{"compound": "cubic CsPbCl3", "space_group": "Pm-3m", "system": "+1.6% biaxial strain in the (111) plane", "method": "PET-OMat-S (machine-learned potential)", "V/N [Å^3/atom]": 38.1, "experiment": "unstrained CsPbCl3 (Pm-3m): volume 35.22 Å³/atom (diffraction)"}
{"compound": "K3Mn2SbO6", "space_group": "C2/m", "method": "r2SCAN", "largest on-site spin moment [Bohr magnetons]": 4.530}
{"compound": "rutile MgF2", "space_group": "P4_2/mnm", "system": "Pnnm before geometry optimization", "method": "LDA", "mass per unit volume [g/cc]": 3.321, "nearest-neighbor distance averaged over all atoms [Å]": 1.949, "cell length a [Å]": 4.549, "unit-cell edge length c [Å]": 3.011, "shortest interatomic distance involving Mg [Å]": 1.949, "experiment": "density 3.13 g/cm³ (tetragonal), a = 4.623, c = 3.052 Å (tetragonal, 298 K)"}
{"compound": "wurtzite InN", "system": "+2% biaxial strain parallel to (0001)", "method": "PBEsol", "energy difference ΔE with respect to the unstrained lattice [meV per atom]": 9.003, "average in-plane stress (tensile positive) [GPa]": 4.686}
{"compound": "ordered W0.25Mo0.75N", "space_group": "P-3m1", "method": "r2SCAN", "V/N [Å^3/atom]": 10.1}
{"compound": "BaMgSeTe", "space_group": "R3m", "method": "GW (G0W0 from PBE)", "theoretical band-gap energy [eV]": 2.65}
{"compound": "SnZnSSe", "space_group": "P3m1", "method": "LDA", "formation energy per atom [eV/atom]": -0.44}
{"compound": "B1 SrSe", "method": "HSE06@PBE", "theoretical minimum direct energy gap [eV]": 3.792, "experiment": "smallest direct gap 4.47 eV (NaCl type, single crystal, 2 K, direct gap at X point)"}
{"compound": "ordered Mg0.5Cd0.5S", "space_group": "P3m1", "system": "pressure: 4 GPa", "method": "LDA", "wavenumber of the lowest-lying optical phonon at the Brillouin zone centre (negative if imaginary) [cm^-1]": 50.06}
{"compound": "PbZnSe2", "space_group": "P3m1", "method": "PBEsol", "electron effective mass [m0]": 0.35}
{"compound": "ZnSnF6", "space_group": "Pm", "system": "-4.5% biaxial strain parallel to (100)", "method": "PBE", "cell length a [Å]": 4.309, "b lattice parameter [Å]": 5.431, "unit-cell edge length c [Å]": 4.823, "mass per unit volume [g/cc]": 4.815, "nearest-neighbor distance averaged over all atoms [Å]": 1.938, "distance from zinc to the closest atom in its first coordination shell [Å]": 1.840}
{"compound": "PbSiGe2", "space_group": "P1", "system": "P1 order with 58% unlike pairs", "method": "r2SCAN", "mass per unit volume [g/cc]": 6.070, "nearest-neighbor distance averaged over all atoms [Å]": 2.483, "cell length a [Å]": 7.250, "b lattice parameter [Å]": 8.376, "unit-cell edge length c [Å]": 8.378}
{"compound": "ordered Ge2.5Si0.5N4", "space_group": "R-3m", "method": "PBEsol", "orientationally averaged effective hole mass (harmonic average) [m0]": 0.757, "G_Hill [GPa]": 179.4, "modulus of elasticity (Hill average) [GPa]": 432.4, "stiffness matrix element C11 [GPa]": 525.3, "stiffness matrix element C12 [GPa]": 126.8}
{"compound": "Ge3Si5", "space_group": "Amm2", "system": "+4.5% biaxial strain in the (001) plane, other dimensions held", "method": "PBEsol0", "theoretical minimum direct energy gap [eV]": 1.467}
{"compound": "CsRbZrF6", "space_group": "P-3m1", "system": "+1.5% [1-100] uniaxial strain, lateral dimensions fixed", "method": "PBE", "electron effective mass [m0]": 3.44}
{"compound": "NbW2Mo", "space_group": "Pmmm", "method": "PBE", "remark": "doubtful: it includes the strain energy of another functional's geometry", "formation energy per atom [eV/atom]": -0.06}
{"compound": "NbSSe", "system": "sheet", "method": "r2SCAN", "nearest-neighbor distance averaged over all atoms [Å]": 2.519, "vertical distance between the top and bottom atoms [Å]": 3.203, "cell length a [Å]": 3.416, "average distance from the Nb site to its 6 nearest neighbors [Å]": 2.542}
{"compound": "ordered W0.75Mo0.25Ge0.25Si1.75", "space_group": "Imm2", "system": "+2.4% biaxial strain parallel to (001)", "method": "PBEsol", "D(E) averaged from about 0.4 eV below to about 0.4 eV above E_F [states/eV per atom]": 0.140, "average in-plane stress (tensile positive) [GPa]": 11.14}
{"compound": "PdPtGe", "space_group": "Pm", "system": "+1.6% biaxial strain parallel to (010)", "method": "PBE", "V/N [Å^3/atom]": 15.7}
{"compound": "TlGaTe2", "space_group": "I4/mcm", "system": "ε_[001] = -3%, uniaxial", "method": "MACE-MPA-0 (machine-learned potential)", "energy difference ΔE with respect to the unstrained lattice [meV per atom]": 5.657, "uniaxial normal stress (compression negative) [GPa]": -1.800}
{"compound": "YScAlN3", "space_group": "I4mm", "method": "PBEsol", "V/N [Å^3/atom]": 11.7}
{"compound": "Ba2ZrPbO6", "space_group": "P4/mmm", "method": "RPBE", "V/N [Å^3/atom]": 16.3}
{"compound": "4H diamond (C)", "space_group": "P63/mmc", "method": "SCC-DFTB (tight binding)", "V/N [Å^3/atom]": 5.6, "experiment": "C (Fd-3m): volume 5.67 Å³/atom (313 K, diffraction)"}
{"compound": "GaAlO3", "space_group": "Cm", "system": "under biaxial strain of +1.5% in the (001) plane, other dimensions fixed", "method": "PBEsol", "energy difference ΔE with respect to the unstrained lattice [meV per atom]": 5.294, "average in-plane stress (tensile positive) [GPa]": 5.985}